DFT results

Be3GePN5 (space group Pna21, no. 33) by r²SCAN => bulk elastic modulus 221 GPa
LaO(O2) (space group Cmcm, no. 63) by r²SCAN => theoretical density 5.76 g/cm³, energy relative to competing phases 59 meV per atom, cohesive energy of the solid 5.42 eV per atom
Fe7Ir6Sb7 (iron iridium antimonide) (space group R3, no. 146) by r²SCAN => magnetic moment 0.87 μB per atom
Cs4PdTe2Cl2 (space group Cmmm) by r2SCAN+rVV10 => magnetic moment 0.00 μB per atom
Sr4PbO5 (strontium lead oxide) (space group I4/m, no. 87) by HSE06 => ΔHf -2.39 eV per atom
Zr3Ti3Mo4Te3Se4S13 (space group P3) by r²SCAN => V/N 23.6 Å³ per atom
Pb2TiOF6 (space group P1) by r²SCAN => shear modulus μ 20 GPa, Young's modulus of elasticity 51 GPa
Te17Se12 (space group P1, no. 1) by HSE06 => computed bandgap 0.99 eV
AcTeF (space group P63/mmc) by r²SCAN => ΔHf -3.15 eV per atom
Mo3Ni3C (molybdenum nickel carbide) (space group Fd-3m, no. 227) by r²SCAN => V/N 11.8 Å³ per atom
Cu3AsS4 (space group I-42m, no. 121) by HSE06+D3 => computed Eg (direct) 1.36 eV, computed band gap with SOC 1.20 eV, theoretical density 4.64 g/cm³, energy relative to competing phases -35 meV per atom; vs expt.: band gap = 1.2 eV, density = 4.38 g/cm³ (tetragonal, natural mineral, minor Sb)
intermetallic ZrZn3Al4 (space group P4/mmm, no. 123), (001) face by r²SCAN => E_vac − EF 4.21 eV
Hf8O15F2 (space group P-1, no. 2) by r²SCAN => theoretical density 9.79 g/cm³, energy relative to competing phases 29 meV per atom, cohesive energy of the solid 7.61 eV per atom
BaThPt4 (space group F-43m), (100) surface, another cut by r²SCAN => specific surface energy 1.24 J m-2
SrCa3Hf4O12 (space group R3) by r²SCAN => bulk elastic modulus 163 GPa
PbSn(PO4)2 (space group P21/c, no. 14) by r2SCAN+rVV10 => theoretical density 5.50 g/cm³, energy relative to competing phases -21 meV per atom, cohesive energy of the solid 5.27 eV per atom